When Mo4Ir2PtAg (space group Pmm2) is calculated with vdW-DF-C09, the electronic density of states near the Fermi level (within about 0.4 eV) is 0.616 states/eV per atom.

Measurements on TaN (ε, hexagonal, P-62m) find a band gap of 0 eV (a metal, no gap). When WC-type TaN is calculated with DFT-HSE06, the calculated band-gap energy is 0.00 eV.

When rhombohedral Ta2Nb2C3 (space group R-3m) (2/2 superlattice) is calculated with TASK, the electronic density of states near the Fermi level (within about 0.4 eV) is 0.262 states/eV per atom.

When Ba4Hg3Ga (space group Pmm2) is calculated with r²SCAN+D3(BJ)-ATM, the volume per atom is 36.5 Å³ per atom.

Experiment gives RuO2 (P42/mnm) a formation enthalpy of -305.1 kJ/mol (298 K, Kubaschewski thermochemical tables). When rutile RuO2 is calculated with SCAN+rVV10, the ΔEf is -1.29 eV/atom.

In experiments on CsBiS2 (γ), the band gap is 1.1 eV. We ran RS-DDH on rhombohedral CsBiS2 (space group R3m) and found that its calculated band-gap energy is 2.02 eV.

We ran DFT-r2SCAN on cubic W3Sn (space group Pm-3n) and found that its electronic density of states near the Fermi level (within about 0.4 eV) is 0.500 states/eV per atom.

As measured, InS (Pnnm) has a volume of 23.29 Å³/atom (diffraction). When InS (space group Fm-3m) is calculated with SG4, the volume per atom is 21.6 Å³ per atom.

We ran DFT-PBEsol on K2ZnCdF6 (space group P4/mmm) (2 + 2 superlattice) and found that its ΔEf is -2.46 eV/atom.

When a 2D sheet of GaSe (parallel bilayer, Se-on-Se stacking) is calculated with r²SCAN+D4, the calculated band-gap energy is 2.07 eV.

In the lab, NbTe2 (C2/m) shows a band gap of 0 eV (a metal, no gap). When 1T-NbTe2 is calculated with LDA (VWN), the calculated band-gap energy is 0.00 eV.

We ran optB86b-vdW on orthorhombic TaTiSi4 (space group F222) (1/1 superlattice) and found that its electronic density of states near the Fermi level (within about 0.4 eV) is 0.288 states/eV per atom.

We ran PET-OMat-S (machine-learned potential) on monoclinic La2NiPtCu4 (space group Pm) (1/1 superlattice) and found that its arithmetic mean of the Voigt and Reuss shear moduli is 27.32 GPa, its modulus of elasticity (Hill average) is 73.75 GPa, its Hill-averaged Poisson ratio is 0.350, its polycrystalline P-wave velocity is 3.711 km/s, its isotropic aggregate VS is 1.784 km/s and its θD from elastic constants is 223.8 K.

When Mg2Zn2Cd2S4TeSe (space group Cm) (2 + 2 superlattice) is calculated with DFT-PBEsol, the volume per atom is 24.2 Å³ per atom.

We ran HSE12s on tetragonal SrCuAlN (space group P4/nmm) (remark: doubtful) and found that its electronic density of states near the Fermi level (within about 0.4 eV) is 0.226 states/eV per atom.

When trigonal CaMg2Se3 (space group P-3m1) is calculated with PET-OMat-S+D3(BJ) (machine-learned potential), the volume per atom is 21.7 Å³ per atom.